First-principles data

compound  symmetry  system  measured  functional  remark  net spin moment [μB per atom]
Ni8PtPdCo2  C2/m  -  -  r2SCAN+rVV10  -  0.90
Cu3Rh2  I4/mmm  at 4 GPa  -  optB88-vdW  doubtful  0.12
Mn2SrSb2  P-3m1  -  -  LDA  not the ground state  0.93
ErMnFe4  F-43m  -  -  HSE06  -  2.83
AuNiRuV  Pmmm  -  -  LDA  -  0.04
Sb2CrO2Se3  I4/mmm  -  -  LDA  -  0.35
Sc2CoIn  P4/mmm  -1.5% biaxial strain in the (100) plane, other dimensions held  -  r²SCAN  -  0.24
antiperovskite HgMn3N  -  -  -  r²SCAN  not the ground state  2.14
L10 FePt  P4/mmm  -  net moment = 1.7 μB/atom  HSE06  -  1.87
Ni2GeO4  Fd-3m  at 16 GPa  -  r²SCAN  -  0.57
hexagonal Co3N  -  -2.25% biaxial strain in the (11-20) plane  -  HSE06  doubtful: the cell isn't fully relaxed  1.62
Fe2RuIrSr2Si4  C222  -  -  LDA  -  0.00